Al2 Cr2 N5 V1 [R3m]
functional: MACE-MPA-0 (machine-learned potential)
bulk modulus: 186 GPa

Ca3 Mn1 Ni1 O6 [R-3c], -3.6% biaxial strain in the (11-20) plane, other dimensions held
functional: HSE
remark: not the ground state
largest spin moment on one atom: 2.842 μB
median energy of the optical transitions: 9.867 eV
measured: unstrained Ca3 Mn1 Ni1 O6 (R-3c): ordered moment 2.2 μB (for Mn, neutron powder diffraction)

Pb3ZrTi2O9 [P4/mmm], at 3 GPa
functional: GGA-PBEsol
volume: 12.6 Å³ per atom

Ru3Pd3Al5Ge [Cmm2]
functional: r²SCAN
density: 8.372 g/cm³
mean distance to the nearest neighbour: 2.564 Å
lattice constant a: 4.307 Å
lattice constant b: 12.92 Å
lattice constant c: 5.918 Å
mean distance from the Ge site to its 14 nearest neighbours: 2.791 Å

Cl1 H2 K1 O1 [Pmma]
functional: MACE-MPA-0+D3(BJ) (machine-learned potential)
energy of formation: -1.60 eV per atom

TaSn2SSe5 [P3m1], -2.25% biaxial strain in the (0001) plane
functional: rev-vdW-DF2
theoretical band gap: 0.00 eV

ordered In₀.₅Ga₀.₅BN₂ [I-42m]
functional: DFT-LDA
hole mass (harmonic mean over directions): 0.485 m_e

Al6 As5 B1 P2 [Imm2]
functional: PET-OMAD-S (machine-learned potential)
remark: without LO-TO splitting
top optical phonon: 575 cm⁻¹

WOBr4 [I4], -2.25% biaxial strain in the (001) plane
functional: r2SCAN+rVV10
mean electron mass: 0.95 electron masses

alpha-gallia [R-3c]
functional: GGA-PBEsol
mean electron mass: 0.22 electron masses
measured: Ga2O3 (alpha (corundum, rhombohedral), R-3c): electron mass 0.297 m_e (film, in the basal plane, infrared ellipsometry)

10H-zinc(II) sulfide, +0.75% shear strain between [11-20] and [1-100]
functional: HSE
theoretical band gap: 3.40 eV
measured: unstrained ZnS (sphalerite, F-43m): band gap 3.6 eV (at Γ)

Cu2InMnSe4 [I-42m]
functional: MACE-MPA-0 (machine-learned potential)
remark: without LO-TO splitting
top optical phonon: 215 cm⁻¹